Q: What does DFT-r2SCAN give for Sr2IrAuIn4 (space group Pm)?
A: The average volume per atom is 25.0 Å³ per atom.

Q: What does DFT-PBEsol give for cubic Cu₂CdO₄ (space group Fd-3m)?
A: The average volume per atom is 11.3 Å³ per atom.

Task: estimate the DFT-HSE06 result for cubic BaRa₃F₈ (space group Pm-3m).
Answer: average volume per atom 21.4 Å³ per atom

Experimentally, ZrO2 (P21/c) has a volume of 11.73 Å³/atom (298 K, diffraction).
Task: estimate the DFT-PBEsol result for orthorhombic-I ZrO2 (space group Pbca).
Answer: average volume per atom 11.1 Å³ per atom

Q: What does DFT-HSE06 give for cubic Cs₂MnI₆ (space group Fm-3m) (remark: doubtful: the cell isn't fully relaxed)?
A: The average volume per atom is 43.5 Å³ per atom.

Q: What does MACE-MPA-0 (machine-learned potential) give for hexagonal Pb₆SeS₅ (space group P-62m)?
A: The average volume per atom is 28.1 Å³ per atom.

Task: estimate the DFT-r2SCAN result for monoclinic Ag₂CdGeSe₃Te (space group Cm).
Answer: average volume per atom 27.8 Å³ per atom

Task: estimate the DFT-HSE06 result for tetragonal K₂MnF₅ (potassium pentafluoromanganate(III)) (space group P4/mmm) (remark: not the ground state).
Answer: average volume per atom 17.8 Å³ per atom